| Crystal | Space group | Case | Theory | Remark | Result | observed |
|---|---|---|---|---|---|---|
| NaRhS2 | R-3m, no. 166 | - | BLYP | doubtful: it includes the strain energy of another functional's geometry | formation energy -0.83 eV per atom | - |
| BaKP | F-43m, no. 216 | - | PBEsol | - | bulk modulus 27 GPa | - |
| K2PtCl6-type rubidium hexachlorotitanate | - | - | PET-MAD-S 1.6 (machine-learned potential) | - | formation energy -2.13 eV per atom | formation enthalpy -1767 kJ/mol |
| cubic strontium chloride | - | - | r2SCAN | - | lattice constant a 6.993 Å; density 3.079 g/cm³; mean distance to the nearest neighbour 3.028 Å; mean distance from Sr to its 8 nearest neighbours 3.028 Å | a = 7 Å (cubic), density 3.052 g/cm³ (cubic, 298 K) |
| orthorhombic silicon diselenide | - | - | r2SCAN+D3(BJ) | - | mean lattice thermal conductivity at 300 K 5.869 W/(m K); mean lattice thermal conductivity at 300 K with a single isotope of each element 6.129 W/(m K) | - |
| Cs4SeTe | P4/mmm, no. 123 | - | HISS+SOC | - | mean electron effective mass 0.34 electron masses | - |
| LiSrAs | P-6m2 | on the lattice of LiSrP | r2SCAN | - | mean distance to the nearest neighbour 2.735 Å; mean distance from the As site to its 3 nearest neighbours 2.472 Å | - |
| BrGa2ITe2 | Cm, no. 8 | lattice fixed to that of Al2Te2BrI | rVV10 | - | lowest optical phonon at the zone centre (negative if imaginary) 32.17 cm⁻¹ | - |
| GeSi5 | P3m1, no. 156 | at 1.5 GPa | GFN1-xTB (tight binding) | - | volume 22.0 Å³ per atom | - |
| CuInSe3Zn | Cm, no. 8 | - | PET-OMat-S+D3(BJ) (machine-learned potential) | - | shear modulus (Hill average) 22.12 GPa; Young's modulus (Hill average) 59.15 GPa; Poisson's ratio (Hill average) 0.337; longitudinal speed of sound in a polycrystal 4.008 km/s; transverse speed of sound in a polycrystal 1.988 km/s; elastic Debye temperature 231.1 K | CuInSe3Zn (alloy, F-43m): Debye temperature 223 K (calorimetric, fit of Cp/T against T² below 6 K) |
| monoclinic SiAs | C2/m | - | rVV10 | without LO-TO splitting | highest zone-center phonon frequency 490 cm⁻¹ | - |
| CaSe3 | Pc, no. 7 | - | PBEsol | - | density 4.641 g/cm³; mean distance to the nearest neighbour 2.545 Å; lattice constant a 5.070 Å; lattice constant b 7.074 Å; lattice constant c 7.107 Å; β of the conventional cell 129.0 ° | - |